Calculated properties

Compound	Space group	Theory	Volume [Å³/atom]	lab value
In₂HgSiSe₄S₂	P4̄, No. 81	r²SCAN+rVV10	27	-
HfSc₃N₄	R3̄m, No. 166	r2SCAN	11	-
HfAlTe₂	P3̄m1, No. 164	r2SCAN	27	-
Hf₃Si₂S	Pmmn, No. 59	r2SCAN	17	-
ZrSiBr₂F₆	P4̄2₁m, No. 113	r2SCAN	26	-
Sn₄In₇Zn₄MoP₁₅Cl	P1, No. 1	r²SCANh	24	-
Lu₂O₃	R3̄c, No. 167	HSE06	14	Lu2O3 (I213): volume 13.94 Å³/atom (diffraction)
Be2NiMnAl2O8	P21/c	r²SCAN+U	8	-
Mg₂SrN₂	P3̄m1, No. 164	r2SCAN	14	-
Mn₂ThB₂C	I4/mmm, No. 139	r2SCAN	13	-
Ni6Ru7Al12Te	P-4m2	r2SCAN	14	-
half-Heusler SnPtTi	-	r²SCAN+rVV10	20	volume 19.48 Å³/atom (diffraction)
HfBiBaKO₆	F4̄3m, No. 216	r2SCAN	14	-
Cu15TaNb4S20	P-4	r2SCAN	21	-
Sn₅In₃₆CuNi₁₇Na	P1, No. 1	PBEsol	19	-
Ga₂Ir₃Mn₂	Immm, No. 71	r2SCAN	14	-
Bi15MoAs8S12	P3m1	r²SCAN+rVV10	26	-
LiCuO2	I41/amd	r²SCAN+U+rVV10	9	-
Ge₇Si₃O₂₀	Cmmm, No. 65	r2SCAN	9	-
Ag2Au4Ga3Al3O12	C2/m	HSE06	12	-
Ni₂Cr	C2/m, No. 12	r2SCAN	11	-
AgCuNa₄Sb₂	Pmma, No. 51	r²SCAN+rVV10	25	-
In4SnTe4	Pa-3	r²SCAN+rVV10	34	-
Cu₄Ac₃Si₄	Pmmn, No. 59	r2SCAN	21	-